First-principles data

[GFN1-xTB (tight binding)] In6BAs7 (R3m): atomic volume = 25.9 Å^3/atom
[PET-OMAD-S (machine-learned potential)] TaMoN (P4/nmm), +2% uniaxial strain along [001]: atomic volume = 12.3 Å^3/atom [expt.: unstrained TaMoN (P4/nmm): volume 12.34 Å³/atom (diffraction)]
[MACE-MPA-0 (machine-learned potential)] Ti3Fe8Al (P3m1): atomic volume = 12.6 Å^3/atom
[BLYP] ScTiMn4 (F-43m), FM configuration (remark: doubtful): atomic volume = 13.7 Å^3/atom
[EAM (force field)] TiAuAl (P63/mmc) (remark: doubtful: it relaxed to a cell whose proportions differ from the given one's by over 8%): atomic volume = 17.9 Å^3/atom
[r²SCAN+D3(BJ)] AlGaSe2 (Cm): atomic volume = 24.8 Å^3/atom
[DFT (PBEsol)] RbLiIrCl6 (P-31c): atomic volume = 27.7 Å^3/atom
[DFT (r2SCAN)] HfV4C4P (I4/mmm): atomic volume = 11.1 Å^3/atom
[r²SCAN+D3(BJ)] Mo2NbVSe8 (Pmm2): atomic volume = 20.8 Å^3/atom
[DFT (PBEsol)] Ag2CuSn9 (C2/m): atomic volume = 24.1 Å^3/atom
[DFT (PBEsol)] HfNbF6 (Fm-3m), +1% biaxial strain in the (111) plane: atomic volume = 17.5 Å^3/atom
[r²SCAN+D3(BJ)] C8H18N2Te4 (C2/m), (100) in-plane biaxial strain of -0.75%: atomic volume = 13.8 Å^3/atom
[hybrid DFT (HSE06)] LuAlO3 (R3m): atomic volume = 10.0 Å^3/atom
[hybrid DFT (HSE06)] ilmenite cadmium metastannate (R-3), +1% uniaxial strain parallel to [11-20]: atomic volume = 13.0 Å^3/atom
[HSE12s+SOC] Hf5Cd4Al (P4/mmm): atomic volume = 20.7 Å^3/atom
[SevenNet-0 (machine-learned potential)] Sn2GePb (I-42d), -0.75% uniaxial strain parallel to [001]: atomic volume = 35.6 Å^3/atom
[DFT (r2SCAN)] chalcopyrite magnesium silicon arsenide, (100) in-plane biaxial strain of -3%: atomic volume = 22.6 Å^3/atom
[SevenNet-0 (machine-learned potential)] Cu2HgGeSeTe3 (Cm): atomic volume = 28.3 Å^3/atom
[hybrid DFT (HSE06)] Hg2Mg3SSe4 (R3m), +1.6% uniaxial strain parallel to [0001]: atomic volume = 27.0 Å^3/atom
[SevenNet-l3i5 (machine-learned potential)] Hf3Zr3Ru4Ir2 (P4/mmm): atomic volume = 17.6 Å^3/atom
[HSE06+D3] C5H5NO3S (P21/c), 3 GPa: atomic volume = 8.7 Å^3/atom [expt.: C5H5NO3S (P21/c) at ambient pressure: volume 10.26 Å³/atom (298 K, diffraction)]
[HSE06+D3] C20H8S2 (P21/c), at 6 GPa: atomic volume = 8.6 Å^3/atom [expt.: C20H8S2 (P21/c) at ambient pressure: volume 10.75 Å³/atom (173 K, diffraction)]
[EAM (force field)] Pt4NiCu3 (P4/mmm), +1.5% uniaxial strain along [100]: atomic volume = 12.8 Å^3/atom
[MACE-MPA-0 (machine-learned potential)] TaNbO4 (Pmn21), 5 GPa: atomic volume = 11.9 Å^3/atom